Simulation summary

We ran HSE06 on MoPt3 in Pmmn and found that its computed band gap is 0.00 eV. When Ge2H6O2S in Cmcm, No. 63 is calculated with r²SCAN+D3(BJ), the E_form is -0.19 eV atom⁻¹. When Cs2CrClBr5 in I4mm, No. 107 is calculated with SOGGA, the computed band gap is 0.00 eV. When famatinite-type In3GaAs4 is calculated with r²SCAN, the single-crystal elastic constant C33 is 89.18 GPa, the single-crystal elastic constant C44 is 42.87 GPa, the ν_H is 0.274, the empirical-model Hv is 4.919 GPa, the polycrystalline longitudinal sound velocity is 4.360 km/s and the speed of sound (shear waves, polycrystal) is 2.434 km/s. We ran r²SCAN on Ru4Rh3Co in Pm (+1.6% biaxial strain in the (001) plane) and found that its density of states N(E) averaged over approximately E_F ± 0.2 eV is 1.004 states/eV per atom, its degree of spin polarisation around E_F is 6.43 % and its max. atomic spin moment m_s is 2.003 μ_B. We ran r²SCAN+D3(BJ) on C14H10N2 in P21/c (at 2 GPa) and found that its lowest Γ-point phonon frequency excluding acoustic modes (imaginary reported as negative) is 68.72 cm⁻¹. We ran rev-vdW-DF2 on rocksalt germanium monoselenide in Fm-3m, No. 225 and found that its energy difference ΔE with respect to the Pmma phase is -113.0 meV atom⁻¹. We ran HSE06 on CaInVF6 in P312, No. 149 and found that its unit cell dimension a is 5.741 angstrom, its c-axis lattice parameter is 5.783 angstrom, its D_calc is 3.217 g cm⁻³, its average nearest-neighbor distance ⟨d_NN⟩ is 2.084 angstrom, its shortest V–neighbor distance in the first coordination shell is 1.953 angstrom and its maximum first-shell V–neighbour separation r_max is 1.953 angstrom. We ran N12 on KTlI2 in R-3m, No. 166 (pressure: 6 GPa) and found that its harmonic average of the effective mass of holes over crystal directions is 0.585 m0. We ran WC on HgTl2PbBr4 in C2/m, No. 12 ((100) plane strained biaxially by -1%) and found that its electron band mass is 0.30 m0. We ran MS2 on PtNi2Ga in I-4m2, No. 119 (pressure: 10 GPa) and found that its density of states N(E) averaged over approximately E_F ± 0.2 eV is 1.245 states/eV per atom and its average band velocity magnitude at E_F is 2.271 10⁵ m/s. We ran PBEsol on PbHfSiO5 in C2/c, No. 15 (lattice parameters set to CaHfSiO5 values) and found that its harmonic average of the effective mass of holes over crystal directions is 1.034 m0. When Cs4K2SbP in P-6m2 is calculated with r²SCAN0, the computed band gap is 1.47 eV. When Mo2Ni7 in C2/m, No. 12 is calculated with LDA, the density of states N(E) averaged over approximately E_F ± 0.2 eV is 0.919 states/eV per atom. When TaNb2MoS8 in P-6m2, No. 187 (under uniaxial strain of +4.5% in the [1-100] direction, other dimensions fixed) is calculated with MS-B86bl, the computed band gap is 0.00 eV. When KAuCdS2 in P2/c is calculated with HSE06 (remark: doubtful: two programs disagree under PBEsol), the shortest S–neighbor distance in the first coordination shell is 2.309 angstrom. When Cu5Ir in Amm2 is calculated with PET-OMat-S (machine-learned potential), the E_form is 0.07 eV atom⁻¹. We ran PET-OMat-S (machine-learned potential) on WMo6 in C2/m and found that its lowest Γ-point phonon frequency excluding acoustic modes (imaginary reported as negative) is 108.7 cm⁻¹. When La3AuO6 in P2/m is calculated with r²SCAN+rVV10, the computed direct band gap is 2.106 eV. When CuLi8 in I4/mmm, No. 139 is calculated with LDA (remark: doubtful: it includes the strain energy of another functional's geometry), the E_form is 0.03 eV atom⁻¹. When Bi2Ir2O7 (bismuth iridate) in Fd-3m, No. 227 is calculated with SCAN, the density of states N(E) averaged over approximately E_F ± 0.4 eV is 0.332 states/eV per atom. We ran LDA on MoRh2Pt in Pmm2, No. 25 (+2.25% strain applied along the [010] axis) and found that its mean atomic volume is 14.1 Å³ per atom. When chalcopyrite-type CuPN2 ((100) plane strained biaxially by +0.8%) is calculated with r²SCAN, the strain-induced change in total energy is 1.186 meV atom⁻¹ and the mean in-plane stress σ_∥ (positive = tensile) is 2.785 GPa. When C20H18 in C2 (+3.6% biaxial strain in the (001) plane) is calculated with HSE06+D3, the mean atomic volume is 9.2 Å³ per atom. In experiments on unstrained C20H18 (C2), the volume is 9.16 Å³/atom (130 K, diffraction). When CaIrO3-type Al2O3 in Cmcm (at 6 GPa) is calculated with r²SCAN, the electron band mass is 0.39 m0. We ran MACE-MPA-0 (machine-learned potential) on Mn7Ni in I4/mmm, No. 139 (remark: not the ground state) and found that its single-crystal elastic constant C44 is 113.8 GPa, its ν_H is 0.254, its polycrystalline longitudinal sound velocity is 5.232 km/s, its speed of sound (shear waves, polycrystal) is 3.006 km/s and its θ_D from elastic constants is 443.1 K. When TaAg5 in P-62m, No. 189 is calculated with r²SCAN, the E_form is 0.30 eV atom⁻¹. When TiWCo4Ag2 in P-4m2, No. 115 is calculated with PBEsol, the D_calc is 11.12 g cm⁻³, the average nearest-neighbor distance ⟨d_NN⟩ is 2.555 angstrom, the unit cell dimension a is 3.609 angstrom, the c-axis lattice parameter is 7.832 angstrom and the average distance from the W site to its 12 nearest neighbors is 2.604 angstrom. When In2Li2SrP2 in R-3m is calculated with MACE-MPA-0 (machine-learned potential), the E_form is -0.50 eV atom⁻¹. We ran HSE06 on BaSrHf2O6 in R3m, No. 160 and found that its electron band mass is 0.47 m0. When Mg2Si3 in Pnnm, No. 58 is calculated with TPSS, the computed band gap is 0.00 eV. When CoZnAl2 in Cmcm, No. 63 is calculated with MACE-MPA-0 (machine-learned potential) (remark: without LO-TO splitting), the top zone-centre optical mode is 346 cm⁻¹.